Simulation summary

1. Cu2GeS3 (space group Imm2): HISS density of states within about 0.4 eV of the Fermi energy 0.004 states/eV per atom
2. Ag3PSe4 (space group Pmn2_1, no. 31), Ge_{P}, 1 of 4 replaced: r2SCAN+D3(BJ) energy of substitution -0.21 eV
3. LiCu2TaSe3S (space group Cm, no. 8): SevenNet-0 (machine-learned potential) volume per atom 25.1 Å^3/atom
4. chalcopyrite CuInTe2, W_{In}, 1 of 8 replaced: HSE06 calculated largest Eg near the Fermi energy 0.566 eV, calculated gap between the highest occupied and lowest unoccupied levels 0.566 eV, total spin moment ms of the cell 1 Bohr magnetons, largest on-site spin moment 0.753 Bohr magnetons; vs measured: undoped CuInTe2 (I-42d): band gap 0.95 eV
5. Sc4STe5 (space group C2/m, no. 12): HSE06 density of states within about 0.2 eV of the Fermi energy 0.097 states/eV per atom
6. Ba2Ti6O13 (space group C2/m, no. 12), Lu_{Ti} (site 3 of 3), 1 of 12 replaced: r2SCAN a-axis length 15.27 angstrom, b-axis length 3.959 angstrom, lattice constant c 9.137 angstrom, ⟨dNN⟩ (dopant site, 6-fold coordination) 2.172 angstrom, per-atom volume change ΔV/V0 2.555 %
7. SmTl (space group Pm-3m), (110) surface, 5.5 Å film: PET-OMat-S (machine-learned potential) surface energy per unit area 0.76 J/m^2
8. Sc5Pd4Al (space group P4/mmm, no. 123), (110) facet, slab thickness = 7.0 Å: PBEsol density of states within about 0.2 eV of the Fermi energy 0.722 states/eV per atom
9. LaIrPtSi2 (space group P4/nmm, no. 129), (100) facet, slab thickness = 8.4 Å: N12-SX density of states within about 0.2 eV of the Fermi energy 0.390 states/eV per atom
10. LaGaSe2 (space group Pmn2_1, no. 31), Vac_{Ga}^{×}, 32-atom supercell, referenced to the pure elements: PBEsol E_form 1.10 eV
11. CuAlGe (space group F-43m, no. 216), (110) facet, slab thickness = 6.1 Å: LDA work function 4.84 eV
12. SrNiCu2 (space group R3m, no. 160), (11-20) facet, slab thickness = 4.1 Å: MS1 density of states within about 0.2 eV of the Fermi energy 0.560 states/eV per atom
13. CaCoNiGe2 (space group I-4m2): r2SCAN E_form -0.49 eV atom⁻¹
14. Ge11Si (space group P31m, no. 157): r2SCAN a-axis length 6.892 angstrom, lattice constant c 6.575 angstrom
15. BaMg2S3 (space group Immm, no. 71): HSE06 calculated band-gap energy 2.92 eV
16. Bi4Se4ICl3 (space group Pm, no. 6): WC electron effective mass m* 0.37 m₀
17. Ta3V3Si2 (space group R32, no. 155): PBEsol volume per atom 14.5 Å^3/atom
18. KNaC2 (space group Pnma, no. 62): HSE06 a-axis length 7.385 angstrom, b-axis length 5.457 angstrom, lattice constant c 7.671 angstrom, crystal density 1.850 g cm⁻³, mean nearest-neighbour distance 2.039 angstrom, shortest interatomic distance d_min 1.253 angstrom; vs measured: a = 7.397, b = 5.422, c = 7.737 Å (295 K, powder XRD, on the paper's own axes)
19. Rh4Ni (space group I4/m, no. 87), (101) facet, slab thickness = 9.4 Å: HSEsol calculated band-gap energy 0.00 eV
20. Sr2Zn3InAl4 (space group P-4m2, no. 115), Vac_{Al}^{×} (site 1 of 3), cell size N_atoms = 30: HISS density of states within about 0.4 eV of the Fermi energy 0.307 states/eV per atom
21. Hf3Co2Au3 (space group P-62m), (10-10) surface, 6.0 Å film: N12 work function 3.64 eV
22. TaNb10 (space group C2/m, no. 12): PET-MAD-S 1.6 (machine-learned potential) volume per atom 18.2 Å^3/atom
23. Mg3Y3Ir2Au (space group P-62m, no. 189): r2SCAN E_form -0.73 eV atom⁻¹
24. BaAg2Zn2 (space group I4/mmm, no. 139): r2SCAN a-axis length 4.802 angstrom, lattice constant c 10.04 angstrom